Compound & Space group & Case & Theory & Remark & Result & measured \\
\hline
BInSb2 & C222 & - & DFT (LDA) & doubtful: it includes the strain energy of another functional's geometry & E_f 0.55 eV per atom & - \\
MgPd2Zr & P4/mmm & - & DFT (PBEsol) & - & theoretical band gap 0.00 eV & - \\
Ag2GeHgTe4 & I-4 & +0.75% biaxial strain in the (001) plane & DFT (PBEsol) & - & elastic strain energy 0.394 meV per atom; mean biaxial stress (tension positive) 0.279 GPa & - \\
ordered Sn0.1Si0.4Ge0.5 & Imm2 & - & DFT (r2SCAN) & - & E_f 0.04 eV per atom & - \\
Ta6CN2 & P312 & - & BEEF-vdW & - & average DOS within approximately ±0.2 eV of the Fermi level 0.309 states/eV per atom & - \\
C40 CrSi2 & P6222 & at 10 GPa & DFT (PBEsol) & without LO-TO splitting & maximum zone-center phonon frequency (no LO-TO splitting) 515 cm^-1 & CrSi2 (P6422) at ambient pressure: highest zone-centre phonon 456 cm⁻¹ (single crystal, 295 K, circularly polarised Raman) \\
InGaB2N4 & I-42m & +0.8% biaxial strain in the (110) plane & DFT (r2SCAN) & - & theoretical band gap 2.20 eV & - \\
AlClS & P21/m & - & HSE06+BSE & - & lowest direct exciton binding energy 1.042 eV; first bright exciton energy EX 4.364 eV; refractive index at λ = 589 nm from the Bethe–Salpeter equation 1.956 & - \\
Mo4GeSi7 & Pmm2 & - & SevenNet-l3i5 (machine-learned potential) & - & E_f -0.45 eV per atom & - \\
AsB3N2 & I-4m2 & at 5 GPa & DFT (PBEsol) & - & theoretical band gap 0.53 eV & - \\
RbKO2 & C2/c & +2.25% uniaxial strain along [001] & hybrid DFT (HSE06) & without LO-TO splitting & maximum zone-center phonon frequency (no LO-TO splitting) 887 cm^-1 & - \\
Mo3S4Te4Ti & P3m1 & - & HSE06+D3(BJ) & - & average DOS within approximately ±0.4 eV of the Fermi level 0.186 states/eV per atom; GH 37.77 GPa; polycrystalline Young's modulus (Hill) 94.21 GPa; elastic constant C11 164.4 GPa; elastic constant C12 58.37 GPa; elastic constant C13 19.42 GPa & - \\